PBEsol run on intermetallic AgPt (No. 164) finished: elastic stiffness coefficient c44 = 36.81 GPa, ν (Hill average) = 0.355, polycrystalline longitudinal sound velocity = 4.144 km/s, polycrystalline shear wave velocity = 1.966 km/s, Debye temperature derived from elastic moduli = 263.3 K
LDA run on GaB2As2Sb (No. 119) finished: elastic stiffness coefficient c44 = 88.68 GPa, ν (Hill average) = 0.210, estimated Vickers hardness (empirical correlation) = 11.40 GPa, polycrystalline longitudinal sound velocity = 5.987 km/s, polycrystalline shear wave velocity = 3.625 km/s, Debye temperature derived from elastic moduli = 459.6 K
PBEsol run on Au finished: elastic stiffness coefficient c44 = 35.26 GPa, ν (Hill average) = 0.435, polycrystalline longitudinal sound velocity = 3.285 km/s, polycrystalline shear wave velocity = 1.111 km/s, Debye temperature derived from elastic moduli = 146.4 K [lab value: C44 42.3 GPa (single crystal, 298 K), Poisson's ratio 0.42 (fcc, as drawn), longitudinal speed of sound 3240 m/s (293 K, hard-drawn), transverse speed of sound 1.2 km/s (293 K, hard-drawn), Debye temperature 165 K (low-temperature value)]
PBEsol run on intermetallic Pd2AgSn (No. 187) finished: elastic stiffness coefficient c44 = 51.86 GPa, directionally averaged bare plasma frequency = 5.788 eV, unscreened plasma energy in the basal plane = 6.188 eV, Drude plasma energy ħω_p along the c axis = 4.893 eV, direction-averaged ρλ = 12.54 10⁻¹⁶ Ω m², ab-plane ρ × λ = 11.35 10⁻¹⁶ Ω m²
PET-OMAD-S (machine-learned potential) run on intermetallic CaPb2Bi2 (No. 164) finished: elastic stiffness coefficient c44 = 9.48 GPa, ν (Hill average) = 0.424
PBEsol run on aluminum arsenide (AlAs), under an applied pressure of 4 GPa finished: elastic stiffness coefficient c44 = 52.73 GPa, ν (Hill average) = 0.306, polycrystalline longitudinal sound velocity = 6.042 km/s, polycrystalline shear wave velocity = 3.195 km/s, Debye temperature derived from elastic moduli = 380.7 K [lab value: AlAs (F-43m) at ambient pressure: longitudinal speed of sound 5.7 km/s (approximate, derived from GaAs/AlAs superlattice line frequencies with elastic model, along growth axis, Raman folded acoustic phonons); AlAs (cubic, F-43m) at ambient pressure: C44 59.4 GPa (298 K); AlAs (sphalerite, F-43m) at ambient pressure: Debye temperature 417 K; AlAs (zincblende, F-43m) at ambient pressure: Poisson's ratio 0.26]
PET-OMAD-S (machine-learned potential) run on delafossite CuScO2 (No. 166) finished: elastic stiffness coefficient c44 = 7.02 GPa, ν (Hill average) = 0.396, polycrystalline longitudinal sound velocity = 6.317 km/s, polycrystalline shear wave velocity = 2.623 km/s, Debye temperature derived from elastic moduli = 380.1 K
PET-OMAD-S (machine-learned potential) run on potassium thallium oxide (KTlO2) (No. 166) finished: elastic stiffness coefficient c44 = 30.81 GPa, ν (Hill average) = 0.313, polycrystalline longitudinal sound velocity = 4.079 km/s, polycrystalline shear wave velocity = 2.129 km/s, Debye temperature derived from elastic moduli = 284.0 K
PET-OMAD-S (machine-learned potential) run on BaSe3 (P-421m) finished: elastic stiffness coefficient c44 = 26.87 GPa, ν (Hill average) = 0.239, polycrystalline longitudinal sound velocity = 3.334 km/s, polycrystalline shear wave velocity = 1.953 km/s, Debye temperature derived from elastic moduli = 214.5 K
PET-OMAD-S (machine-learned potential) run on magnesium zinc telluride (MgZn2Te3) (No. 156) finished: elastic stiffness coefficient c44 = 15.09 GPa, ν (Hill average) = 0.317, polycrystalline longitudinal sound velocity = 3.654 km/s, polycrystalline shear wave velocity = 1.892 km/s, Debye temperature derived from elastic moduli = 203.7 K
PBEsol run on ruthenium germanide (Ru2Ge3) (No. 139) finished: elastic stiffness coefficient c44 = 72.34 GPa, largest local spin magnetic moment μ_spin = 0.384 Bohr magnetons, directionally averaged bare plasma frequency = 4.431 eV, unscreened plasma energy in the basal plane = 4.677 eV, Drude plasma energy ħω_p along the c axis = 3.894 eV, direction-averaged ρλ = 11.57 10⁻¹⁶ Ω m²
PET-OMat-S (machine-learned potential) run on Cd2HgSeTe2 (No. 119) finished: elastic stiffness coefficient c44 = 20.48 GPa, ν (Hill average) = 0.330, polycrystalline longitudinal sound velocity = 3.018 km/s, polycrystalline shear wave velocity = 1.521 km/s, Debye temperature derived from elastic moduli = 156.2 K
PET-MAD-S 1.6 (machine-learned potential) run on yttrium gallium nitride (YGaN2) (No. 115) finished: elastic stiffness coefficient c44 = 48.32 GPa, ν (Hill average) = 0.361, polycrystalline longitudinal sound velocity = 6.082 km/s, polycrystalline shear wave velocity = 2.834 km/s, Debye temperature derived from elastic moduli = 389.1 K
PET-OMat-S (machine-learned potential) run on AlB2-type YB2 finished: elastic stiffness coefficient c44 = 163.5 GPa, ν (Hill average) = 0.130, polycrystalline longitudinal sound velocity = 8.271 km/s, polycrystalline shear wave velocity = 5.395 km/s, Debye temperature derived from elastic moduli = 767.2 K
PBE run on intermetallic YCu (No. 221) finished: elastic stiffness coefficient c44 = 36.50 GPa, directionally averaged bare plasma frequency = 5.040 eV, direction-averaged ρλ = 11.68 10⁻¹⁶ Ω m², ν (Hill average) = 0.284, polycrystalline longitudinal sound velocity = 4.410 km/s, polycrystalline shear wave velocity = 2.423 km/s [lab value: C44 31.9 GPa, Poisson's ratio 0.3 (from measured elastic constants)]
PET-OMAD-S (machine-learned potential) run on anatase TiO2 finished: elastic stiffness coefficient c44 = 38.39 GPa, ν (Hill average) = 0.370, polycrystalline longitudinal sound velocity = 8.190 km/s, polycrystalline shear wave velocity = 3.716 km/s, Debye temperature derived from elastic moduli = 555.9 K [lab value: TiO2 (phase not stated): longitudinal speed of sound 9.26 km/s (298 K); TiO2 (rutile, P42/mnm): Poisson's ratio 0.29 (isotropic polycrystalline average), transverse speed of sound 5.15 km/s (polycrystal), Debye temperature 784.4 K (298 K, from elastic constants, Hill average of single-crystal elastic constants, ultrasonic pulse)]